DFT results

W₃Ge₂Si₄ (C2/m) by SevenNet-0 (machine-learned potential) → volume 14.3 Å³ per atom
hafnium zirconium niobium oxide Hf₂ZrNbO₈ (P-4m2) by PBE → volume 11.2 Å³ per atom
Cu₃PS₄ (P2₁) by r²SCAN → volume 17.8 Å³ per atom; vs measured: Cu3PS4 (Pmn21): volume 17.52 Å³/atom (diffraction)
HfTiC2 (P4/mmm) by r²SCAN → volume 11.5 Å³ per atom
indium gallium antimonide InGa₄Sb₅ (R3m), ε_biax = -1% in the (0001) plane by PET-OMat-S (machine-learned potential) → volume 30.8 Å³ per atom
NbTaLiNaS₆ (R3) by PBEsol → volume 19.9 Å³ per atom
In₂CS (R3m), ε_biax = -1% in the (0001) plane by PBEsol → volume 20.3 Å³ per atom
AuCuSn₂ intermetallic (Pnnm) by CHGNet 0.3.0 (machine-learned potential) → volume 21.6 Å³ per atom
Ga₃P₂As (Cm), Imm2 atomic arrangement by PET-OMat-S (machine-learned potential) → volume 21.8 Å³ per atom
GaAl2P3 (I-4m2) by rSCAN → volume 20.5 Å³ per atom
Co₂Ag intermetallic (I4/mmm) by PBEsol → volume 12.6 Å³ per atom
Si₃Ge₂Sn (P3m1), ε_biax = +1.2% in the (0001) plane by PET-OMat-S (machine-learned potential) → volume 24.4 Å³ per atom
strontium hafnium zirconium oxide Sr₂HfZrO₆ (I4/m), ε_biax = +1.6% in the (001) plane by r²SCAN → volume 14.1 Å³ per atom
MoCrO6 (Amm2), +2.4% biaxial strain in the (001) plane by PET-OMAD-S (machine-learned potential) → volume 14.1 Å³ per atom
NiSb (F-43m) by LDA → volume 21.6 Å³ per atom; vs measured: NiSb (P63/mmc): volume 17.28 Å³/atom (diffraction)
W₂TeO₉ (Cmmm), [001] axis strained uniaxially by -2.4% by PET-OMat-S (machine-learned potential) → volume 15.0 Å³ per atom
cobalt nickel germanide CoNi₃Ge₄ (Pm), ε_biax = -3.6% in the (001) plane by PET-OMat-S (machine-learned potential) → volume 13.2 Å³ per atom
ThGa₂ intermetallic (I4₁/amd) by AM05 → volume 21.5 Å³ per atom; vs measured: volume 21.95 Å³/atom (diffraction)
AlGa₆P₃As₄ (R3m), [11-20] axis strained uniaxially by +1.5% by PET-OMat-S (machine-learned potential) → volume 22.7 Å³ per atom
SnBaO₂S (P4/mmm), under an applied pressure of 10 GPa by r²SCAN → volume 16.5 Å³ per atom
BiNi3F12 (Im-3m) by PBE+U → volume 15.9 Å³ per atom
Ruddlesden–Popper Nb₂SrLi₂O₇ (I4/mmm), ε_biax = -1.5% in the (001) plane by MACE-MPA-0 (machine-learned potential) → volume 12.3 Å³ per atom; vs measured: unstrained Nb2SrLi2O7 (I4/mmm): volume 11.76 Å³/atom (diffraction)
LaMnZn₂ intermetallic (P4/mmm), [100] axis strained uniaxially by -3% by CHGNet 0.3.0 (machine-learned potential) → volume 20.0 Å³ per atom
TiHfZrSr₃O₉ (Amm2), under an applied pressure of 6 GPa by LDA → volume 12.5 Å³ per atom